ordered Cd$_{0.8}$Hg$_{0.2}$S$_{0.6}$Te$_{0.4}$ (Cm, No. 8), (010) surface plane, 4.3 Å slab by r2SCAN+D4 -> calculated band gap 2.29 eV
VCl3 (P-31m) by r2SCAN+D3(BJ) -> calculated band gap 0.49 eV; vs measured: VCl3 (R-3): band gap = 2.08 eV (film, 1 layer, 4.3 K, scanning tunnelling spectroscopy)
ordered Sn$_{0.5}$Si$_{0.5}$SSe (P$\bar{1}$, No. 2) by r2SCAN+D3(BJ) (remark: doubtful: the gap is so narrow that the bands may be crossed or inverted) -> calculated band gap 0.14 eV
ordered Ga$_{0.5}$Al$_{0.5}$Sb$_{0.5}$As$_{0.5}$ (P1, No. 1) by PBEsol (remark: doubtful: the gap is so narrow that the bands may be crossed or inverted) -> calculated band gap 0.11 eV
YMoO3 (Pnma), (100) surface, 11.8 Å film by HISS (remark: not the ground state) -> calculated band gap 1.76 eV
NiAl$_5$ (P4/mmm, No. 123), (110) surface plane, 5.9 Å slab by HSE06 -> calculated band gap 0.00 eV
InGa$_2$As$_2$Sb (Imm2, No. 44), (100) surface plane, 4.2 Å slab by HSE06 -> calculated band gap 1.91 eV
Cu4C4N4SeS3 (R3m) by HSE06 -> calculated band gap 3.40 eV
BiSb$_3$S$_3$Te$_3$ (Pm, No. 6), two-dimensional crystal, layer number N = 1 by HSE06+D3 -> calculated band gap 1.31 eV
LaAuS$_2$ (C2/m, No. 12), (010) surface plane, 6.9 Å slab by HSE03 -> calculated band gap 2.09 eV
V$_2$ZnN (R$\bar{3}$m, No. 166), (11$\bar{2}$0) surface plane, 5.7 Å slab by HSE06 -> calculated band gap 0.00 eV
Hf$_2$ZrC$_2$N (P$\bar{3}$m1, No. 164) by WC -> calculated band gap 0.00 eV